AlSbSe3 (#160) by MACE-MPA-0+D3(BJ) (machine-learned potential) -> bulk modulus B 31 GPa
alpha-OPb (#129), +3% equibiaxial strain in (110), other strain components zero by hybrid DFT (HSE06) -> calculated lowest direct band-gap energy E_dir 3.055 eV; vs experiment: unstrained OPb (P4/nmm): smallest direct gap 2.84 eV (300 K, optical absorption)
rubidium potassium hydride Rb3KH4 (#221) by MS1 -> ΔH_f -0.27 eV atom⁻¹
intermetallic LaAuGa2 (#166), -1.5% biaxial strain parallel to (0001) by hybrid DFT (HSE06) (remark: without LO-TO splitting) -> highest phonon wavenumber at q = 0 (without LO–TO splitting) 192 1/cm
Hf2WNi (P4/mmm) by DFT-PBEsol -> C13 126.1 GPa, C33 238.2 GPa, C44 65.66 GPa, ν_VRH 0.344, polycrystalline P-wave velocity 4.113 km s⁻¹, shear sound speed (polycrystalline) 2.005 km s⁻¹
intermetallic Zr4Ta4AgAu3 (#107) by DFT-PBEsol -> bulk modulus B 160 GPa
aluminum hydride AlH3 (#71) by LAK (remark: doubtful: it includes the strain energy of another functional's geometry) -> ΔH_f -0.06 eV atom⁻¹; vs experiment: AlH3 (R-3c): formation enthalpy -11.4 kJ/mol (by calorimetry)
L12 MnNi3 (#221), -2% [001] uniaxial strain by hybrid DFT (HSE06) -> density of states within about 0.2 eV of the Fermi energy 0.310 states/eV per atom, spin polarization near E_F -22.63 %, highest spin magnetic moment among all atomic sites 3.943 μB, strain energy 1.202 meV per atom, stress along the uniaxial loading direction (positive for tension) -1.790 GPa; vs experiment: unstrained MnNi3 (Pm-3m): ordered moment 3.5 μB (for Mn, roughly)
HfOSTi (#164) by DFT-PBEsol -> C33 285.7 GPa, C44 106.6 GPa, ν_VRH 0.306, polycrystalline P-wave velocity 5.723 km s⁻¹, shear sound speed (polycrystalline) 3.028 km s⁻¹, θ_D from the mean sound velocity 429.5 K
Ba4PBr5 (Immm) by DFT (r2SCAN) (remark: doubtful) -> direction-averaged hole mass m_h (harmonic mean) 2.833 mₑ
cadmium mercury zinc sulfide Cd2HgZnS4 (#8) by DFT (r2SCAN) -> volume 24.0 Å3/atom
vanadium lead oxide VPbO2 (#166), +1% [11-20] uniaxial strain by DFT (r2SCAN) (remark: doubtful: the cells may be in different spin or electronic states, so their differences needn't come from the stated change; without LO-TO splitting) -> highest phonon wavenumber at q = 0 (without LO–TO splitting) 539 1/cm
CdHg2STe3Zn (#38), -2.4% biaxial strain parallel to (001) by rev-vdW-DF2 (remark: without LO-TO splitting) -> highest phonon wavenumber at q = 0 (without LO–TO splitting) 228 1/cm
O2SY2 (#15) by DFT-PBEsol -> low-frequency dielectric constant 23.7; vs experiment: O2SY2 (P-3m1): static permittivity 18 (approximate value)
beryllium mercury sulfide BeHgS2 (#160) by DFT (LDA) -> calculated lowest direct band-gap energy E_dir 0.758 eV
intermetallic HfTi2In3 (#164) by DFT (r2SCAN) -> volume 20.1 Å3/atom